Simulation summary

With B1WC, we obtain for CuAu-ordered Ga0.5Al0.5As a calculated direct band gap of 1.909 eV.
Calculations on Cd6ZnS2Se5 [R3m] with r²SCAN yield a calculated direct band gap of 1.112 eV.
With HSE06, we obtain for monoclinic wolframite NbScO4 (biaxially strained by +3% in the (001) plane) a calculated direct band gap of 5.130 eV. In experiments on unstrained NbScO4 (monoclinic wolframite-type, P2/c), the band gap is 4.8 eV (powder, UV-vis diffuse reflectance).
With evGW0@PBEsol, we obtain for tetragonal Li2RbCsSe2 [P4mm, No. 99] a calculated direct band gap of 3.978 eV.